Task: estimate the MACE-MPA-0 (machine-learned potential) result for CdSiGeO5 (C2/c) (remark: without LO-TO splitting).
Answer: top zone-centre optical mode 863 cm-1

Task: estimate the vdW-DF-cx result for BaTe (Pm-3m).
Answer: volume per atom 37.0 A^3/atom
In experiments on BaTe (Fm-3m), the volume is 42.62 Å³/atom (diffraction).

Task: estimate the sX-LDA result for ordered CdS0.2Se0.8 (R3m).
Answer: theoretical E_g^dir 1.237 eV

Task: estimate the LDA result for Co2PtNiSi2 (P-4m2).
Answer: electronic DOS in a window of about ±0.4 eV centered on the Fermi energy 0.639 states/eV per atom

Task: estimate the MS-B86bl result for GaB3P3Sb (Cm).
Answer: heat of formation -0.12 eV atom⁻¹

Task: estimate the r²SCAN result for BiSbIn2O6 (Pmn21).
Answer: static relative permittivity 28.0

Task: estimate the sX-LDA result for γ-Si3N4 ((111) biaxial strain, ε = +3%).
Answer: volume per atom 8.4 A^3/atom
When unstrained Si3N4 (P63/m) is measured, the volume is 10.40 Å³/atom (295 K, diffraction).

Task: estimate the HSE06 result for zinc-blende GaN (F-43m) (+3% uniaxial strain along [111], other dimensions held).
Answer: theoretical E_g^dir 2.698 eV
When unstrained GaN (zincblende, F-43m) is measured, the band gap is 3.3 eV (0 K).

Task: estimate the r²SCAN result for Ag2Pd3Zn (P4/mmm).
Answer: electronic DOS in a window of about ±0.2 eV centered on the Fermi energy 0.277 states/eV per atom, direction-averaged Drude plasma frequency 6.419 eV, basal-plane Drude plasma energy ħω_p 6.548 eV, free-carrier plasma energy in the c direction 6.153 eV, directionally averaged resistivity–mean free path product 11.47 10⁻¹⁶ Ω m² and resistivity–mean free path product in the basal plane 10.77 10⁻¹⁶ Ω m²

Q: What does r²SCAN give for ordered Mo0.5W0.5Co3 (Cmmm) (remark: doubtful)?
A: The compression modulus is 267 GPa.

Task: estimate the HSEsol result for Ti2CoSi (F-43m) (constrained to the Ti2CoGa lattice) (remark: doubtful).
Answer: net magnetic moment μ 0.75 Bohr magnetons per atom

Q: What does HSE06 give for MnGe2I6 (C2/m)?
A: The net magnetic moment μ is 0.56 Bohr magnetons per atom.